Computed values

## orthorhombic BCFe2 (space group Amm2)
DFT-r2SCAN results
lowest optical phonon at the zone centre (negative if imaginary): 194.3 cm⁻¹

## tetragonal TaW2Ru2 intermetallic (space group I4/mmm)
DFT-r2SCAN results
volume: 16 Å³/atom

## cubic lithium tantalum osmium germanide (LiTaOsGe) (space group F-43m)
PET-OMat-S (machine-learned potential) results
lowest optical phonon at the zone centre (negative if imaginary): 168.5 cm⁻¹
mean lattice thermal conductivity at 300 K: 20.90 W/(m K)
mean lattice thermal conductivity at 300 K with a single isotope of each element: 22.09 W/(m K)

## rhombohedral magnesium hafnium titanium oxide (Mg2HfTiO6) (space group R3)
DFT-HSE06 results
calculated band gap: 5.4 eV

## RbLiCd3O4 (space group Cm), +1% uniaxial strain along [010], other dimensions held
evGW0@r2SCAN results
calculated smallest direct gap: 1.956 eV

## monoclinic Ga3InP3Sb (space group Pm)
optPBE-vdW results
calculated band gap: 0.0 eV

## CsAcS2 (space group P63/mmc)
DFT-r2SCAN results
lowest optical phonon at the zone centre (negative if imaginary): 28.66 cm⁻¹
mean electronic relative permittivity: 4.127
long-wavelength refractive index (mean over directions): 2.031
birefringence (extraordinary less ordinary index): -0.128

## rhombohedral RbIO3 (rubidium iodate) (space group R3m), using the CsIO3 cell parameters
DFT-PBEsol results
remark: without LO-TO splitting
highest zone-center phonon frequency: 723 cm-1

## trigonal AlAs3B2 (space group P3m1)
DFT-PBEsol results
remark: without LO-TO splitting
highest zone-center phonon frequency: 659 cm-1

## orthorhombic barium lutetium silver selenide (BaLuAgSe3) (space group Cmcm)
GAM results
volume: 29 Å³/atom

## orthorhombic Ca2MgAu intermetallic (space group Cmmm)
DFT-r2SCAN results
calculated band gap: 0.0 eV

## trigonal AsCa2H (space group P-3m1)
DFT-PBEsol results
volume: 24 Å³/atom

## cubic mercury telluride (space group F-43m), uniaxial ε_[111] = +2%, ε_⊥ = 0
PET-OMAD-S+D3(BJ) (machine-learned potential) results
energy relative to the unstrained cell: 2.979 meV/atom
uniaxial stress, positive in tension: 1.363 GPa

## Ga3Al4Sb7 (space group I-4m2)
DFT (LDA) results
remark: doubtful: it includes the strain energy of another functional's geometry
formation energy: -0.1 eV/atom

## Ti5VCN5 (space group P3m1)
DFT (LDA) results
calculated band gap: 0.0 eV

## monoclinic I6NbO2Ta (space group Cm)
r2SCAN+D3(BJ)-ATM results
remark: doubtful
mean electron effective mass: 5.75 m_e

## La3In2Ge (space group P-3m1)
DFT-PBEsol results
phonon-limited resistivity at 300 K: 67 μΩ cm

## orthorhombic Ti3ZnAl2 intermetallic (space group Cmmm)
DFT-PBEsol results
density of states within about 0.2 eV of the Fermi level: 0.917 states/eV per atom
shear modulus (Hill average): 59.17 GPa
Young's modulus (Hill average): 152.5 GPa
Drude plasma energy (mean over directions): 4.271 eV
resistivity times mean free path, ρλ (mean over directions): 9.898 10⁻¹⁶ Ω m²
Poisson's ratio (Hill average): 0.289

## FeNbO4 (space group F222)
DFT-HSE06 results
largest spin moment on one atom: 4.124 μB

## Nb5Ga (space group P2/m), -1.5% uniaxial strain along [100]
r2SCAN+D3(BJ) results
density of states within about 0.2 eV of the Fermi level: 0.848 states/eV per atom

## trigonal cadmium mercury zinc telluride (Cd2HgZn3Te6) (space group P3m1)
PET-OMat-S (machine-learned potential) results
remark: without LO-TO splitting
highest zone-center phonon frequency: 179 cm-1

## KTlH2Br4 (space group I422)
MS1 results
volume: 29 Å³/atom

## orthorhombic CNNbRu (space group Amm2)
HISS results
density of states within about 0.2 eV of the Fermi level: 0.342 states/eV per atom

## trigonal magnesium cadmium oxide (MgCd2O3) (space group P-3m1)
r2SCAN50 results
calculated smallest direct gap: 5.230 eV

## BiSbSe2Te (space group P21/m), at 2 GPa
HSE06+D3(BJ) results
volume: 27 Å³/atom

## tetragonal BaCaLa2Ir intermetallic (space group P4/mmm)
optB88-vdW results
volume: 37 Å³/atom

## orthorhombic TiTaAl2 intermetallic (space group Cmmm)
DFT-HSE06 results
volume: 16 Å³/atom

## chalcopyrite zinc silicon phosphide (space group I-42d), under uniaxial strain of -3% in the [110] direction
DFT-r2SCAN results
energy relative to the unstrained cell: 8.434 meV/atom
uniaxial stress, positive in tension: -4.831 GPa

## monoclinic AlAs2BiIn2 (space group Cm)
DFT-r2SCAN results
volume: 29 Å³/atom

## trigonal Mo2NbSe2Te4 (space group P3m1)
PBEsol+DMFT results
largest lasting moment of a d shell in the paramagnet: 0.287 μB
largest instantaneous moment of a d shell: 1.782 μB
mass enhancement of the quasiparticles: 1.190

## PdNiF6 (space group R-3), +1.5% shear strain between [0001] and [11-20]
r2SCANh results
net magnetic moment: 0.2 μB/atom
expt.: unstrained PdNiF6 (LiSbF6 type, R-3): saturation moment per atom 0.177 μB (4.2 K, magnetization vs 1/H)

## cubic boron arsenide, under uniaxial strain of +1.6% in the [110] direction
GFN1-xTB (tight binding) results
volume: 13 Å³/atom
expt.: unstrained BAs (F-43m): volume 13.63 Å³/atom (diffraction)